DFT results

Na$_{4}$PNF$_{2}$ (P3m1, trigonal) by PET-MAD-S 1.6 (machine-learned potential) -> elastic constant C$_{11}$ -5.01 GPa, elastic constant C$_{12}$ 92.20 GPa, elastic constant C$_{13}$ 13.10 GPa, elastic constant C$_{33}$ 58.81 GPa, elastic constant C$_{44}$ -138.7 GPa
Y$_{2}$SSe$_{2}$ (P$\bar{6}$m2, hexagonal) by PBE -> hole effective mass m$_{h}$* harmonically averaged over directions 0.289 m_e
rutile IrO$_{2}$, ε$_{biax}$ = -2% in the (110) plane by r2SCAN -> perpendicular strain ε$_{⊥}$ along the (110) normal 1.167 %
SiPb (P6$_{3}$/mmc, hexagonal) by r2SCAN -> average volume per atom 25 Å^3/atom
PtPdNi$_{2}$Si$_{4}$ (Pm, monoclinic), +2.25% strain applied along the [010] axis by PBE -> theoretical band gap 0.0 eV
cubic BP, ε$_{biax}$ = +2.25% in the (001) plane by LDA -> theoretical minimum direct energy gap 3.008 eV [experimental value: BP (F-43m): smallest direct gap 4.25 eV (film, photo- and electroreflectance)]
ordered Ga$_{0.5}$Al$_{0.5}$As (P$\bar{4}$m2, tetragonal), in the unit cell of GaAlP$_{2}$ by PBE -> lowest Γ-point phonon frequency excluding acoustic modes (imaginary reported as negative) 61.93 cm⁻¹, mean electronic dielectric constant ε$_{∞}$ 10.43
Ca2SbH (P-6m2), at 6 GPa by GW (G0W0 from PBE) -> theoretical band gap 2.6 eV
Sn$_{4}$S$_{5}$Se$_{2}$Te (Cm, monoclinic), +2.25% biaxial strain in (001), no Poisson relaxation by LDA -> density of electronic states g(E) within roughly 0.4 eV on either side of the Fermi level 0.142 states/eV per atom, strain energy E$_{s}$ 7.357 meV per atom, mean in-plane stress σ$_{∥}$ (positive = tensile) 2.075 GPa
Sb2Ge3O9, sheet, +0.5% uniaxial strain in its plane, at right angles to a shortest lattice vector by PBEsol -> theoretical band gap 4.1 eV
ordered WS$_{1.5}$Se$_{0.5}$ (Pmc2$_{1}$, orthorhombic) by PBE+D3(BJ) -> mass density 8.339 g/cm³, average nearest-neighbor distance ⟨d$_{NN}$⟩ 2.427 Å, lattice parameter a 3.183 Å, b-axis lattice constant 5.508 Å, c-axis length 12.33 Å
HfNbAlC (P3m1, trigonal) by SCAN -> density of electronic states g(E) within roughly 0.4 eV on either side of the Fermi level 0.317 states/eV per atom